Simulation summary

* Rb3CoI5 (Pnma): r2SCAN+U+rVV10 largest site-resolved magnetic moment 2.57 μ_B, magnetic polarization J 0.00 T, E(lowest non-FM order) − E(FM) -2 meV per magnetic atom
* orthorhombic Ni2FeB (Pnma): r2SCAN largest site-resolved magnetic moment 2.76 μ_B, magnetic polarization J 1.01 T, spin polarization ratio at the Fermi energy (absolute value) 39 %, E(lowest non-FM order) − E(FM) 33.9 meV per magnetic atom
* monoclinic Al8Fe3 (C2/c): r2SCAN largest site-resolved magnetic moment 1.18 μ_B, magnetic polarization J 0.00 T, spin polarization ratio at the Fermi energy (absolute value) 0.00 %, E(lowest non-FM order) − E(FM) -53 meV per magnetic atom
* cubic SnMnRu2 (Fm-3m): r2SCAN largest site-resolved magnetic moment 3.63 μ_B, magnetic polarization J 0.00 T, spin polarization ratio at the Fermi energy (absolute value) 0.00 %, E(lowest non-FM order) − E(FM) -108 meV per magnetic atom [expt.: ordered moment = 3.4 μB (for Mn, 15 K, neutron powder diffraction)]
* Ca2NdRuO6 (Pc): r2SCAN (remark: 4f moments left out) largest site-resolved magnetic moment 1.60 μ_B, magnetic polarization J 0.00 T, E(lowest non-FM order) − E(FM) -15 meV per magnetic atom
* G-phase Co16Zr6Ge7: r2SCAN largest site-resolved magnetic moment 1.37 μ_B, magnetic polarization J 0.00 T, spin polarization ratio at the Fermi energy (absolute value) 0.00 %, E(lowest non-FM order) − E(FM) -43 meV per magnetic atom
* Cu5O2(PO4)2 (P-1): r2SCAN+U+rVV10 largest site-resolved magnetic moment 0.70 μ_B, magnetic polarization J 0.00 T, E(lowest non-FM order) − E(FM) -14.7 meV per magnetic atom
* trigonal Zr2Y3N4 (P-3m1): r2SCAN largest site-resolved magnetic moment 0.12 μ_B, magnetic polarization J 0.00 T, spin polarization ratio at the Fermi energy (absolute value) 0.00 %
* Mn3Fe2Si3 (P63/mcm): r2SCAN largest site-resolved magnetic moment 3.21 μ_B, magnetic polarization J 1.55 T, spin polarization ratio at the Fermi energy (absolute value) 22 %, E(lowest non-FM order) − E(FM) 18 meV per magnetic atom
* triclinic Mn5Ge (P-1): r2SCAN largest site-resolved magnetic moment 3.68 μ_B, magnetic polarization J 0.00 T, spin polarization ratio at the Fermi energy (absolute value) 0.00 %, E(lowest non-FM order) − E(FM) -173 meV per magnetic atom
* monoclinic Co3CsO6 (C2/m): r2SCAN+U largest site-resolved magnetic moment 1.05 μ_B, magnetic polarization J 0.00 T, E(lowest non-FM order) − E(FM) -19 meV per magnetic atom
* orthorhombic CrRb2Se3 (Cmcm): r2SCAN largest site-resolved magnetic moment 2.36 μ_B, magnetic polarization J 0.12 T, spin polarization ratio at the Fermi energy (absolute value) 100 %, E(lowest non-FM order) − E(FM) 17 meV per magnetic atom
* tetragonal GaZrY (I4/mmm): r2SCAN (remark: the magnetic order is undecided) largest site-resolved magnetic moment 0.12 μ_B, magnetic polarization J 0.00 T, spin polarization ratio at the Fermi energy (absolute value) 6 %, E(lowest non-FM order) − E(FM) 2 meV per magnetic atom
* hexagonal Fe3Zr2Ge (P63/mmc): r2SCAN largest site-resolved magnetic moment 2.34 μ_B, magnetic polarization J 0.59 T, spin polarization ratio at the Fermi energy (absolute value) 29 %, E(lowest non-FM order) − E(FM) 9 meV per magnetic atom
* Cu3Mn3O8 (P43212): r2SCAN+U largest site-resolved magnetic moment 2.83 μ_B, magnetic polarization J 0.65 T, E(lowest non-FM order) − E(FM) -23 meV per magnetic atom
* hexagonal AlFe2Y (P63/mmc): r2SCAN largest site-resolved magnetic moment 2.53 μ_B, magnetic polarization J 0.00 T, spin polarization ratio at the Fermi energy (absolute value) 0.00 %, E(lowest non-FM order) − E(FM) -25 meV per magnetic atom